crystal, symmetry, system, theory, remark, highest zone-center phonon [cm-1], lab value
1T-tantalum diselenide, -, "(0001) biaxial strain, ε = -2.25%", PBE+D3(BJ), without LO-TO splitting, 277, -
SiGe, No. 166, "(11-20) biaxial strain, ε = -0.5%", Tersoff (force field), without LO-TO splitting, 509, "Si0.5Ge0.5 (diamond-type random alloy, Fd-3m): highest zone-centre phonon = 490 cm⁻¹ (film, 300 K, Raman scattering)"